MgZnLa2Ge2 (Immm)
functional: DFT (r2SCAN)
volume: 24.2 Å³/atom

CoAuCu4Sn6 (P-3m1), P = 20 GPa
functional: DFT (PBEsol)
volume: 16.1 Å³/atom

Ce2Ir3PdSi4 (P-4m2)
functional: hybrid DFT (HSE06)
remark: doubtful
volume: 17.4 Å³/atom

NaInHfF6 (P312), biaxially strained by +1% in the (10-10) plane
functional: PET-MAD-S 1.6 (machine-learned potential)
volume: 18.5 Å³/atom

La2CuO4 (Cmce)
functional: DFT (r2SCAN)
volume: 13.6 Å³/atom
experiment: volume = 13.58 Å³/atom (diffraction)

NdAgSeTe (R-3m)
functional: MACE-MPA-0+D3(BJ) (machine-learned potential)
volume: 27.9 Å³/atom

Li5AgCu (Imm2)
functional: DFT (PBEsol)
volume: 15.3 Å³/atom

Cu3Fe2Co (Pm), P = 2 GPa
functional: DFT (PBEsol)
volume: 11.1 Å³/atom

CaFeRhP2 (I-4m2)
functional: DFT (r2SCAN)
volume: 15.1 Å³/atom

HfFe3PtNi (Pmm2), P = 2.5 GPa
functional: DFT (PBEsol)
volume: 13.1 Å³/atom

In2GaAlN4 (Amm2), +0.5% [100] uniaxial strain
functional: hybrid DFT (HSE06)
volume: 13.0 Å³/atom

Co5Cu2Al7 (P4/mmm)
functional: MACE-MPA-0 (machine-learned potential)
volume: 12.0 Å³/atom